DFT results

According to DSH, C2H5SbO2 in P1 (at p = 4 GPa) has a computed bandgap energy of 5.9 eV.
At the PBEsol+D3 level, Al1 Ga1 O7 Zn4 in P63/mmc (+3% biaxial (0001) strain at constant perpendicular cell length) shows a computed bandgap energy of 1.3 eV.
At the DFT-r2SCAN level, Al2 In5 N3 Sb4 in R3m shows a computed bandgap energy of 0.0 eV.
At the HSE12s level, PdCo2PtGe2 in Amm2 shows a computed bandgap energy of 0.0 eV.
At the HSE06+D3(BJ) level, C6Al2Cl10N2S4 in P-1 shows a computed bandgap energy of 1.4 eV.
At the mTASK level, Ta2NbMo3 in I4/mmm (-2.25% biaxial strain in the (001) plane, other dimensions held) shows a computed bandgap energy of 0.0 eV.
According to evGW@r²SCAN, β-Li3PO4 (-3% axial strain in the [100] direction) has a computed bandgap energy of 10.3 eV. Measurements on unstrained Li3PO4 (Pnma) find an optical gap of 8.37 eV (single crystal, 78 K, optical absorption edge at K = 100 cm-1).
At the DFT-HSE06 level, Hf2Ti4AgSb in Pm shows a computed bandgap energy of 0.0 eV.
According to PBEsol+DMFT, Cd2WNbN4 in P-6m2 (at 10 GPa) has a computed bandgap energy of 0.0 eV.
At the DFT-HSE06 level, Ga1 Mo1 Rh6 in P4/mmm (+2.4% axial strain in the [100] direction) shows a computed bandgap energy of 0.0 eV.
According to DFT (LDA), HfZrO4 in Cmmm (+1.5% shear strain between [100] and [001]) has a computed bandgap energy of 3.6 eV.
According to revTPSS, As1 Cu1 Zn1 in P63mc has a computed bandgap energy of 0.0 eV.